Computed values

HSE06 gives rhombohedral Co3RhS6 (R-3) a calculated E_g (direct) of 0.40 eV, a calculated band gap with SOC of 0.39 eV and a calculated lowest direct bandgap including spin-orbit interaction of 0.39 eV. HSE06 predicts that monoclinic CsC2AsH6Se2 (C2/c) has a calculated E_g (direct) of 3.43 eV and a calculated band gap with SOC of 3.39 eV. HSE06 gives trigonal CsMnMoCl6 (P312) a calculated E_g (direct) of 4.08 eV. HSE06 gives AcRuTlH6 (P3m1) a calculated E_g (direct) of 2.59 eV, a calculated band gap with SOC of 2.47 eV and a calculated lowest direct bandgap including spin-orbit interaction of 2.47 eV. GW (G0W0@r2SCAN) predicts that hexagonal Zr2N2S (P63/mmc) has a calculated E_g (direct) of 2.60 eV, a renormalisation factor Z at the valence-band maximum of 0.77, a CBM quasiparticle weight Z of 0.80, a calculated band gap with SOC of 1.50 eV and a calculated lowest direct bandgap including spin-orbit interaction of 2.59 eV. In the lab, Zr2N2S (P63/mmc) shows an optical gap of 2.9 eV (film, nanostructure, 99 nm, ellipsometry). HSE06 gives triclinic ordered RbAsSe1.5S0.5 (P1) a calculated E_g (direct) of 2.52 eV and a calculated band gap with SOC of 2.20 eV. r2SCAN+rVV10 predicts that trigonal KCdAcCl6 (P-31c) has a calculated E_g (direct) of 5.01 eV and a calculated band gap with SOC of 4.96 eV. r2SCAN+rVV10 gives monoclinic K2BiPuS4 (P2/m) a calculated E_g (direct) of 1.08 eV and a calculated band gap with SOC of 0.49 eV. HSE06 predicts that orthorhombic TlAgUSe3 (Cmcm) has a calculated E_g (direct) of 1.85 eV. HSE06 predicts that rhombohedral KZn2(BO3)Cl2 (R32) has a calculated E_g (direct) of 5.97 eV and a calculated band gap with SOC of 5.59 eV. As measured, it has an optical gap of 6.42 eV (UV absorption edge). r2SCAN gives monoclinic RbRh(PO4)2 (C2/m) a calculated E_g (direct) of 0.34 eV. HSE06 gives monoclinic Sr6Bi3As (P21/c) a calculated E_g (direct) of 0.82 eV, a calculated band gap with SOC of 0.51 eV and a calculated lowest direct bandgap including spin-orbit interaction of 0.51 eV. HSE06 gives monoclinic KNa2GaI4 (P2/m) a calculated E_g (direct) of 3.69 eV, a calculated band gap with SOC of 3.55 eV and a calculated lowest direct bandgap including spin-orbit interaction of 3.59 eV. HSE06 predicts that Na6NpO6 (R-3) has a calculated E_g (direct) of 4.38 eV. HSE06 predicts that SrAsH (P21/m) has a calculated E_g (direct) of 1.39 eV and a calculated band gap with SOC of 1.14 eV. r2SCAN+rVV10 predicts that triclinic C17H10BrNO3 (P-1) has a calculated E_g (direct) of 2.43 eV. r2SCAN+U predicts that monoclinic CuTeF6 (Cc) has a calculated E_g (direct) of 2.62 eV and a calculated band gap with SOC of 2.55 eV. HSE06 predicts that monoclinic Ag2In2GeS6 (Cc) has a calculated E_g (direct) of 2.07 eV and a calculated band gap with SOC of 2.06 eV. Experimentally, it has a band gap of 2.3 eV (monoclinic). HSE06 predicts that triclinic Cu3(P2O7)2 (P-1) has a calculated E_g (direct) of 1.84 eV. HSE06 predicts that rhombohedral NH4Zr2(PO4)3 (R3c) has a calculated E_g (direct) of 6.33 eV and a calculated band gap with SOC of 6.31 eV. HSE06 gives triclinic C7H6ClNS (P-1) a calculated E_g (direct) of 3.16 eV and a calculated band gap with SOC of 3.16 eV. HSE06 predicts that TlCrPuO6 (P-31c) has a calculated E_g (direct) of 1.79 eV. HSE06 predicts that Dy2O3 (P-3m1) (remark: 4f levels left out) has a calculated E_g (direct) of 5.95 eV. Measurements on Dy2O3 (Ia-3) find a band gap of 4.9 eV (optical edge). HSE06 gives orthorhombic Li2Ba4Cd3As6 (Cmcm) a calculated E_g (direct) of 1.03 eV and a calculated band gap with SOC of 0.94 eV.